Calculated properties

At the MACE-MPA-0+D3(BJ) (machine-learned potential) level, Sr2HfTiO6 (I4/m) (+2.25% biaxial strain in the (001) plane) shows an energy relative to the unstrained cell of 11.89 meV/atom and a mean in-plane stress, positive in tension of 6.373 GPa.

At the GGA-PBE level, HfZrTi2N2 (P21, no. 4) (-1.2% biaxial strain in the (010) plane) shows a lattice constant a of 5.152 Å, a lattice constant b of 5.228 Å, a lattice constant c of 6.252 Å, a density of 7.760 g/cm³, a mean distance to the nearest neighbour of 2.136 Å and a shortest distance from Hf to its first shell of neighbours of 2.220 Å.

According to GGA-PBEsol, HfSn3Te8 (R-3m, no. 166) (remark: doubtful: it includes the strain energy of another functional's geometry) has an energy of formation of -0.22 eV per atom.

According to r²SCAN, InB4Sb5 (R3m, no. 160) has an energy of formation of 0.36 eV per atom.

According to GGA-PBE, Sr2NbTiO6 (P4/mmm, no. 123) (+1.6% uniaxial strain along [001]) has a calculated band gap of 0.00 eV.

At the SCAN level, Hf2Nb2TiC5 (I4mm, no. 107) (at 4 GPa) shows a volume of 11.3 Å³ per atom.

According to revPBE, Ni2Ge (P63/mmc) has a density of states within about 0.2 eV of the Fermi level of 0.633 states/eV per atom.

According to MACE-MPA-0 (machine-learned potential), GeSiO4 (Cmmm, no. 65) has a volume of 8.9 Å³ per atom.

At the GGA-PBE level, WSiC2 (P63mc, no. 186) (-1.5% uniaxial strain along [11-20]) shows a lattice constant a of 3.109 Å, a lattice constant c of 11.29 Å, a density of 8.375 g/cm³, a mean distance to the nearest neighbour of 1.934 Å, a shortest distance from W to its first shell of neighbours of 2.029 Å and a longest distance from W to its first shell of neighbours of 2.140 Å.

According to GGA-PBEsol, BiAlO3 (R3m) (at 2.5 GPa) has a change in volume of -1.795 %.

According to SevenNet-l3i5 (machine-learned potential), Sc2CoZn4Pb4 (Pmm2, no. 25) has a volume of 21.1 Å³ per atom.

According to SevenNet-0 (machine-learned potential), ErMn2AlAs (I4mm, no. 107) has a shear modulus (Hill average) of 27.89 GPa, a Young's modulus (Hill average) of 75.55 GPa, an elastic constant C11 of 105.3 GPa, an elastic constant C12 of 89.73 GPa, an elastic constant C13 of 61.53 GPa and an elastic constant C33 of 143.1 GPa.

According to HSE, GaAl7P8 (Pm, no. 6) (-1% uniaxial strain along [010]) has a calculated band gap of 2.44 eV.

At the GLLB-SC level, a sheet of SnSe (+1% biaxial strain in its plane) (remark: doubtful) shows a mean electron mass of 0.14 electron masses.

According to GGA-PBE, CoNi3Al4 (R3, no. 146) has an energy of formation of -0.57 eV per atom.

According to GGA-PBE, VNbN2 (P3m1, no. 156) (at 6 GPa) has a volume of 11.7 Å³ per atom.

At the SevenNet-0 (machine-learned potential) level, Cd3ZnSe4 (Cm, no. 8) (-2% biaxial strain in the (010) plane) shows a volume of 27.8 Å³ per atom.

According to GGA-PBEsol, ReIrCu2N6 (R-3, no. 148) has a density of states within about 0.2 eV of the Fermi level of 0.600 states/eV per atom.

At the GGA-PBEsol level, GaN (P-6m2, no. 187) shows a density of states within about 0.2 eV of the Fermi level of 0.277 states/eV per atom, a mean Fermi velocity of 5.010 10⁵ m/s and an energy relative to the wurtzite structure of 831.0 meV/atom.

At the GGA-PBE level, CaSi2 (Fm-3m) (remark: doubtful) shows a mean Fermi velocity of 5.608 10⁵ m/s.

At the DFT-LDA level, C11b NbSi2 (I4/mmm, no. 139) (+1% biaxial strain in the (001) plane) shows a volume of 14.5 Å³ per atom. Measurements on unstrained NbSi2 (P6222) find a volume of 14.60 Å³/atom (diffraction).

At the GGA-PBE level, rhombohedral BaTiO3 shows a calculated smallest direct gap of 3.043 eV. In the lab, BaTiO3 (tetragonal, P4mm) shows a smallest direct gap of 3.13 eV (single crystal, 298 K, from k^2 extrapolation, optical absorption edge).

According to r²SCAN, TaMo (Cmmm, no. 65) (+0.8% biaxial strain in the (001) plane) has a density of states within about 0.2 eV of the Fermi level of 0.713 states/eV per atom and a mean Fermi velocity of 6.617 10⁵ m/s.

According to HSE, TiGe (F-43m, no. 216) (remark: doubtful: the step to a band edge, which was taken from another method's bands, may not hold here) has a calculated band gap of 0.68 eV.

At the DFT-LDA level, CuZn2GaSe4 (R3m) (+1% biaxial strain in the (0001) plane) shows a density of states within about 0.2 eV of the Fermi level of 0.201 states/eV per atom, an energy relative to the unstrained cell of 1.792 meV/atom and a mean in-plane stress, positive in tension of 1.289 GPa.

At the GGA-PBEsol level, MnP2FeO6 (R3, no. 146) (-1.5% biaxial strain in the (0001) plane) shows a largest spin moment on one atom of 4.213 μB.

According to HSE, Sn3ZnO4 (P4mm, no. 99) has a calculated band gap of 1.92 eV.

At the GGA-PBE level, LiZnP (F-43m) (remark: without LO-TO splitting) shows a top optical phonon of 357 cm⁻¹. Measurements on it find a highest zone-centre phonon of 363 cm⁻¹ (Raman scattering).

At the rev-vdW-DF2 level, TaC (P3m1, no. 156) shows a calculated band gap of 0.00 eV.

At the PBEsol+SOC level, a sheet of W2S3Se (on the lattice of Ti2S3Se) (remark: doubtful) shows an ionization potential of 5.20 eV.

According to GGA-PBEsol, Pt2Mo-type VNi2 (Immm, no. 71) (-3% uniaxial strain along [010]) has a density of states within about 0.2 eV of the Fermi level of 0.856 states/eV per atom, a mean Fermi velocity of 3.322 10⁵ m/s, an energy relative to the unstrained cell of 4.392 meV/atom and a uniaxial stress, positive in tension of -3.742 GPa.

According to GGA-PBEsol, C15 CaRh2 (at 7.5 GPa) has a volume of 16.4 Å³ per atom.